Calculated properties

| Compound | Symmetry | Case | Functional | Remark | Result | observed |
|---|---|---|---|---|---|---|
| Ba2AgScO4 | P4/mmm | - | DFT (r2SCAN) | - | energy of formation -2.7 eV/atom | - |
| CsCoO2 | Cmce | double counting: following, kelvin: 600 | r2SCAN+DMFT at 600 K | - | magnetic ions' share of the states at the poorer edge of the gap by DMFT, taken as 0 if there is no gap or a wide band sets it 68 % | - |
| DyWB₄ (dysprosium tungsten boride) | Pbam | - | hybrid DFT (HSE06) | 4f levels left out | theoretical least direct gap 0.53 eV; theoretical band gap with spin-orbit coupling 0.40 eV | - |
| LiCdCl₃ (lithium cadmium chloride) | C2/m | - | DFT (r2SCAN) | - | shear modulus 13 GPa; Young's modulus 33 GPa | - |
| AcGaO₃ (actinium gallium oxide) | Pm-3m | - | DFT (r2SCAN) | - | density 9.33 g/cm³; energy above competing phases -43 meV/atom; cohesive energy 5.94 eV/atom | - |
| calcio-olivine (dicalcium silicate) | - | - | DFT (r2SCAN) | - | net moment 0.0 μB/atom | - |
| Li₄Fe₇O₁₂ (lithium iron oxide) | C2/m | - | r2SCAN+U | - | density 4.53 g/cm³; energy above competing phases 62 meV/atom | - |
| intermetallic FePd₄Pt₅ | Cmmm | - | DFT (r2SCAN) | - | net moment 0.6 μB/atom | - |
| intermetallic Li₄PdAl₃ | P-4m2 | - | the RPA on formation and cohesion (on r2SCAN's orbitals) | - | cohesive energy by the RPA 2.75 eV per atom; formation energy by the RPA -0.38 eV per atom | - |
| intermetallic EuTl₃ | P6₃/mmc | - | DFT (r2SCAN) | - | net moment 0.0 μB/atom | - |
| LiTb₂RuO₆ (lithium terbium ruthenium oxide) | P2₁/c | - | r2SCAN+rVV10 | 4f levels left out | theoretical band gap 1.3 eV | - |
| K₆Co₂O₅ (potassium cobalt oxide) | P4₂/mnm | - | hybrid DFT (HSE06) | - | theoretical least direct gap 2.92 eV | - |
| chalcopyrite copper aluminum disulfide | I-42d | - | AFQMC on the volume (with the RPA's size correction) | - | bulk modulus by AFQMC 83.8 GPa; volume by AFQMC 18.49 Å³ per atom; correction by AFQMC to the volume 0.7 % | bulk modulus = 94 GPa (chalcopyrite), volume = 18.38 Å³/atom (diffraction) |
| Na₂AgP (sodium silver phosphide) | Cmcm | - | DFT (r2SCAN) | - | net moment 0.0 μB/atom | - |
| YMn₂O₅ (yttrium manganese oxide) | Pbam | - | r2SCAN+U | - | density 5.28 g/cm³; energy above competing phases -46 meV/atom | - |
| CoAsP | P2₁/c | - | PBEsol+DMFT at 600 K with a fixed double counting | - | magnetic ions' share of the states at the poorer edge of the gap by DMFT, taken as 0 if there is no gap or a wide band sets it 0.00 % | - |